DFT results

When unstrained WC (P-6m2) is measured, the band gap is 0 eV (a metal, no gap). HSE06 hybrid DFT predicts that α-WC (under biaxial strain of +0.75% in the (11-20) plane) has a calculated band-gap energy of 0.00 eV.
In experiments on unstrained Hf3N4 (I-43d), a = 6.702 Å (powder). In experiments on unstrained Hf3N4 (cubic (c-Hf3N4), I-43d), the density is 13.06 g/cm³. HSE06 hybrid DFT predicts that cubic Hf3N4 (-2.4% [111] uniaxial strain) has a lattice constant a of 6.678 angstrom, a mass density of 13.20 g/cm³, an avg. NN distance rNN of 2.176 angstrom, a shortest Hf nearest-neighbour distance of 2.172 angstrom, a first-shell Hf bond distance (max.) of 2.514 angstrom and an average transverse strain of 0.800 %.